RhCu (Pm-3m) | DFT (r2SCAN) | E_form: 0.12 eV atom⁻¹
IrAl (Pm) | DFT (PBEsol) | e-ph coupling constant: 0.362 | electronic mean free path at T = 300 K: 6.659 nm
In2GaAl2N5 (Imm2, #44) | hybrid DFT (HSE06) | calculated E_gap: 2.30 eV
ZrTiVSi6 (Cm, #8) | PET-OMAD-S (machine-learned potential) (remark: doubtful: it relaxed to a cell whose proportions differ from the given one's by over 8%) | softest optical mode frequency at q = 0 (negative if unstable): 89.99 cm^-1
MgLaRh4 (F-43m, #216) | r2SCAN+rVV10 | density of states N(E) averaged over approximately E_F ± 0.2 eV: 0.866 states/eV per atom
zinc-blende ZnS (F-43m, #216) | PBEsol+D3(BJ) | mean atomic volume: 18.7 Å³ per atom; vs expt.: volume 19.78 Å³/atom (diffraction)
Al2SeSTe (Cc, #9) | vdW-DF3-opt1 | calculated E_gap: 2.43 eV
BeCdSe2 (Pmn21, #31) | PET-OMat-S (machine-learned potential) | Θ_D (elastic): 262.4 K
rock-salt strontia (Fm-3m, #225), -1.6% isotropic strain within the (001) plane | DFT (LDA) | total (electronic + ionic) dielectric constant: 18.0; vs expt.: unstrained SrO (Fm-3m): static permittivity 13.3 (273 K, at 2 MHz)
Ga5AlP2Sb4 (P3m1, #156) | hybrid DFT (HSE06) | K_0: 61 GPa
Ra2YMoO6 (Fm-3m, #225) | r2SCAN+rVV10 | mean atomic volume: 15.1 Å³ per atom
MnCuZn6 (P4/mmm, #123), -2% isotropic strain within the (001) plane | r2SCAN+rVV10 | net spin moment: 0.44 μB/atom
Ta2PtPd (Amm2, #38) | vdW-DF2 | mean atomic volume: 17.8 Å³ per atom
magnesium orthogermanate (Imma, #74), -1% uniaxial strain parallel to [001] | PET-OMat-S (machine-learned potential) | softest optical mode frequency at q = 0 (negative if unstable): 159.0 cm^-1
Rh2ZnIn (P4/mmm, #123), -2% isotropic strain within the (110) plane | DFT (r2SCAN) | density of states N(E) averaged over approximately E_F ± 0.2 eV: 0.301 states/eV per atom | mean Fermi velocity ⟨v_F⟩: 6.531 10⁵ m/s | E(ε) − E(0): 13.44 meV per atom | mean in-plane stress σ_∥ (positive = tensile): -7.610 GPa
SrPd2GeP (I4mm, #107) | hybrid DFT (HSE06) | calculated E_gap: 0.00 eV